KAuO2 [Cmcm] was studied in PBEsol, where its computed E$_{g}$ (direct) equals 1.954 eV.
ZnSiO$_{3}$ [Imm2, no. 44] was studied in HSE06, where its computed E$_{g}$ (direct) equals 4.519 eV.
Experiment gives unstrained ZnSe (wurtzite, P63mc) a band gap of 2.8 eV (300 K, direct). Within HSE06@PBE, wurtzite ZnSe (+3% (0001) biaxial strain) is found to have a computed E$_{g}$ (direct) of 2.163 eV.
TaNbO5 [Pmm2] (+1% uniaxial strain along [001]) was studied in BLYP, where its computed E$_{g}$ (direct) equals 2.167 eV.
Within HSE06@PBE, Cd$_{5}$ZnS$_{6}$ [R3, no. 146] is found to have a computed E$_{g}$ (direct) of 2.248 eV.
Within HSE06, tetragonal perovskite KNbO$_{3}$ (-1.5% uniaxial deformation along [110]) is found to have a computed E$_{g}$ (direct) of 3.805 eV.
Experimentally, unstrained MgSiO3 (enstatite, Pbca) has a band gap of 8.8 eV (300 K, normal-incidence specular reflectance). MgSiO$_{3}$ [C2/m, no. 12] (+3% (100) biaxial strain) was studied in PBE0@PBE, where its computed E$_{g}$ (direct) equals 7.309 eV.
Pb$_{2}$SnTiO$_{6}$ [R3m, no. 160] was studied in PBEsol, where its computed E$_{g}$ (direct) equals 2.668 eV.
LiAg$_{3}$Cl$_{4}$ [C2/m, no. 12] (-1.5% (001) biaxial strain) was studied in PBE+D3(BJ), where its computed E$_{g}$ (direct) equals 1.547 eV.
Experiment gives unstrained LiCl (rock salt, Fm-3m) a band gap of 9.4 eV (mostly low-temperature values). Within r2SCAN+D3(BJ), rock-salt LiCl [Fm-3m, no. 225] (+2% (001) biaxial strain) is found to have a computed E$_{g}$ (direct) of 7.453 eV.
AlPO$_{4}$ [P2$_{1}$, no. 4] (+3% (010) biaxial strain) was studied in PBE+D4, where its computed E$_{g}$ (direct) equals 5.356 eV.
Within PBEsol, Pb$_{2}$AlSbO$_{6}$ [P4/mmm, no. 123] is found to have a computed E$_{g}$ (direct) of 0.991 eV.
Pb$_{2}$BiTaO$_{6}$ [Pmm2, no. 25] was studied in vdW-DF-cx, where its computed E$_{g}$ (direct) equals 1.526 eV.
Experimentally, unstrained ZrO2 (monoclinic, P21/c) has a smallest direct gap of 5.3 eV (electron energy loss spectroscopy). Within vdW-DF-cx, monoclinic ZrO$_{2}$ (-3% (001) biaxial strain) is found to have a computed E$_{g}$ (direct) of 3.895 eV.
moschelite (HgI) [I4/mmm, no. 139] (external pressure of 2 GPa) was studied in GW (G₀W₀@PBE), where its computed E$_{g}$ (direct) equals 2.418 eV.
Within r2SCAN, W$_{2}$MoO$_{9}$ [Cmmm, no. 65] (-1.5% (001) biaxial strain) is found to have a computed E$_{g}$ (direct) of 1.429 eV.
Hf3ZrO8 [I-42m] was studied in PW91, where its computed E$_{g}$ (direct) equals 4.430 eV.
Within LDA, CuIn$_{2}$Se$_{3}$Br [P1, no. 1] (-1% uniaxial deformation along [100]) is found to have a computed E$_{g}$ (direct) of 0.512 eV.
Within PBE, ordered ZnGe$_{0.5}$Si$_{0.5}$N$_{2}$ [Pc, no. 7] is found to have a computed E$_{g}$ (direct) of 2.594 eV.
ordered Sr$_{0.5}$Ca$_{0.5}$SnO$_{3}$ [I-42m, no. 121] was studied in HSE06, where its computed E$_{g}$ (direct) equals 3.319 eV.
ordered Ti$_{0.75}$Zr$_{0.25}$O$_{2}$ [P-4m2, no. 115] was studied in r2SCAN, where its computed E$_{g}$ (direct) equals 2.788 eV.
ordered GaTe$_{0.25}$Se$_{0.5}$S$_{0.25}$ [P3m1, no. 156] was studied in GW (G₀W₀@PBE), where its computed E$_{g}$ (direct) equals 1.393 eV.
Within r2SCAN+rVV10, TiF4 [I4/mmm] is found to have a computed E$_{g}$ (direct) of 3.471 eV.
ordered Si$_{0.5}$Sn$_{0.5}$ [P6$_{3}$mc, no. 186] was studied in PBEsol (remark: doubtful: the gap is so narrow that the bands may be crossed or inverted), where its computed E$_{g}$ (direct) equals 0.114 eV.
In the lab, Si3N4 (P31c) at ambient pressure shows an optical gap of 5.6 eV (powder, diffuse reflectance edge). alpha-Si$_{3}$N$_{4}$ [P31c, no. 159] (external pressure of 6 GPa) was studied in HSEsol, where its computed E$_{g}$ (direct) equals 6.070 eV.
In the lab, In0.5Al0.5P (alloy, F-43m) shows a smallest direct gap of 2.61 eV (film, 6e+17 carriers per cm³, p-type cladding layer in laser structure, photoreflectance). Within HSE06, ordered In$_{0.5}$Al$_{0.5}$P [P-4m2, no. 115] is found to have a computed E$_{g}$ (direct) of 2.409 eV.
ordered CuIn$_{0.5}$Al$_{0.5}$O$_{2}$ [P-3m1, no. 164] (+3% (10-10) biaxial strain) was studied in HSE06, where its computed E$_{g}$ (direct) equals 3.057 eV.
Within HSE06@PBE, a 2D sheet of CdI$_{2}$ (isotropic in-plane strain of +2%) is found to have a computed E$_{g}$ (direct) of 3.570 eV.
Within HSE06, ScBN$_{2}$ [Pmm2, no. 25] is found to have a computed E$_{g}$ (direct) of 1.889 eV.
NaBiSSe [R3m] was studied in r2SCAN+SOC, where its computed E$_{g}$ (direct) equals 1.334 eV.
When Mg0.5Zn0.5O (alloy, P63mc) is measured, the band gap is 4.5 eV (film). Within PBEsol, ordered Mg$_{0.5}$Zn$_{0.5}$O [P3m1, no. 156] is found to have a computed E$_{g}$ (direct) of 1.692 eV.
MgSnO$_{2}$ [P4mm, no. 99] was studied in LDA, where its computed E$_{g}$ (direct) equals 1.826 eV.